YGa2N3 (P21/m) | r2SCAN | density: 5.756 g/cm³ | mean NN distance: 1.979 Å | cell parameter a: 5.710 Å | cell length b: 3.170 Å | cell length c: 8.616 Å | conventional unit cell angle β: 90.03 degrees
Ba2Zr2Hf3O12 (R-3) | PET-OMat-S (machine-learned potential) (remark: without LO-TO splitting) | highest phonon wavenumber at q = 0 (without LO–TO splitting): 700 cm-1
Ba2Hf2Se3Te3 (P-6m2), P = 4 GPa | PBE | cell parameter a: 7.319 Å | cell length c: 6.316 Å | density: 7.091 g/cm³ | mean NN distance: 2.910 Å | shortest Hf–neighbor distance in the first coordination shell: 2.659 Å | maximum distance from Hf to its first-shell neighbors: 3.295 Å
anatase (titania), -1% biaxial strain parallel to (001) | GFN1-xTB (tight binding) | average volume per atom: 10.1 Å^3/atom; vs experimental value: unstrained TiO2 (I41/amd): volume 11.36 Å³/atom (diffraction)
Zn3GeO4 (R3m), +1% biaxial strain parallel to (0001) | LDA | average volume per atom: 12.0 Å^3/atom
barium selenate (F-43m) | PBE | average volume per atom: 19.4 Å^3/atom; vs experimental value: BaSeO4 (Pnma): volume 15.63 Å³/atom (293 K, diffraction)
AlInO3 (R3c) | PBEsol | calculated lowest direct bandgap: 2.395 eV
MoSi2C3 (Imm2), -0.75% uniaxial deformation along [100] | PBE | near-Fermi-level density of states (DOS, window half-width ≈ 0.2 eV): 0.435 states/eV per atom | ΔE vs. the undeformed cell: 0.689 meV atom⁻¹ | uniaxial stress (tension positive): -2.388 GPa